DFT results

B2 Na6 S1 Se5 [P1]
functional: r²SCAN
E_f: -1.00 eV atom⁻¹

MgCuSn [F-43m], (110) surface, 6.5 Å film
functional: LDA
work function Φ: 4.40 eV

(111)-oriented L12 AlFe3 surface, 6.2 Å slab
functional: MEAM (force field)
surface energy σ: 1.87 J/m²

TiNbSi4 [F222]
functional: SevenNet-l3i5 (machine-learned potential)
E_f: -0.57 eV atom⁻¹

Ru4Te5Se3 [R3]
functional: PET-OMat-S (machine-learned potential)
E_f: -0.33 eV atom⁻¹

Ge1 Se4 Sn2 Te2, two-dimensional crystal
functional: GGA-PBE
work function Φ: 5.25 eV

ordered In0.5Al0.5P [P3m1]
functional: LDA
theoretical smallest valence-to-conduction band gap at the same k-point: 1.413 eV
experiment: In0.5Al0.5P (zincblende random alloy, F-43m): smallest direct gap 2.6 eV (film, low-temperature optical absorption)

TaVO5 [Pmn21]
functional: revPBE
theoretical smallest valence-to-conduction band gap at the same k-point: 1.839 eV

Mo1 Na4 O8 W1 [F-43m]
functional: GGA-PBEsol
static dielectric constant ε_0: 6.3

Al1 As1 In1 P1 [P3m1]
functional: HSE06@PBE
theoretical largest E_g near the Fermi energy: 1.401 eV
theoretical gap between the highest occupied and lowest unoccupied levels: 1.401 eV

Ge2SiN4 [P21/m], (010) surface, 6.1 Å film
functional: MACE-MPA-0 (machine-learned potential)
surface energy σ: 1.92 J/m²

As2 Hf3 S3 [P-62m], Ge dopant on an As site (Ge_As), site fraction 1/6
functional: GGA-PBE
density of states within about 0.4 eV of the Fermi energy: 0.233 states/eV per atom

(100)-oriented Al1 As2 Ga2 Sb1 surface [Imm2], 4.2 Å slab
functional: HSE06@PBE
VBM depth below vacuum: 5.37 eV

Hf3 N4 Nb1 [Pm-3m]
functional: GGA-PBEsol
density of states within about 0.4 eV of the Fermi energy: 0.378 states/eV per atom

Al3 As2 Bi3 In3 P1 [Cm]
functional: PET-OMat-S+D3(BJ) (machine-learned potential)
shear modulus (VRH average): 24.03 GPa
Young's modulus E in the Hill approximation: 61.92 GPa
frequency of the highest optical mode at Γ in the computed cell: 402.0 cm⁻¹
excess enthalpy over a mechanical mixture of R3m InAlAsBi and R3m InAlPBi: -0.556 meV atom⁻¹
Poisson's ratio (Hill): 0.288
isotropic aggregate V_P: 3.751 km/s

As1 Au1 Sr1 [P63/mmc]
functional: GGA-PBE
cell volume per atom: 25.4 Å3/atom

SrLaSn8 [Amm2]
functional: r²SCAN
theoretical band gap: 0.00 eV

(111)-oriented cubic K2PtBr6 surface [Fm-3m], 5.8 Å slab
functional: PW91
VBM depth below vacuum: 6.28 eV

Hf1 O4 Si1 [I41md]
functional: GGA-PBEsol
remark: doubtful: the result may have an error that comes from the set-up or the analysis
conduction-band effective mass: 0.72 mₑ

(10-10)-oriented Al1 Cu2 Ga1 O4 surface [P-3m1], 12.6 Å slab
functional: GGA-PBEsol
surface energy σ: 0.89 J/m²

(100)-oriented t-HfO2 surface, 7.1 Å slab
functional: LDA
VBM depth below vacuum: 6.06 eV

Pd1 Pt1 Si1 [F-43m], Au dopant on a Pd site (Au_Pd), site fraction 1/8
functional: r²SCAN
remark: doubtful
substitution energy E_sub: 1.37 eV

Se4 Sn1 Ti1 [P2/m], Sb dopant on a Sn site (Sb_Sn), site fraction 1/4
functional: PBE+D3(BJ)
density of states within about 0.4 eV of the Fermi energy: 0.341 states/eV per atom

Nb2 O15 Sr5 Ta2 [P-3m1]
functional: GGA-PBEsol
density: 6.455 g/cm³
mean nearest-neighbour (NN) spacing: 2.050 Å
a: 5.639 Å
lattice parameter c: 11.45 Å
average nearest-neighbor distance around Sr (CN = 12): 2.827 Å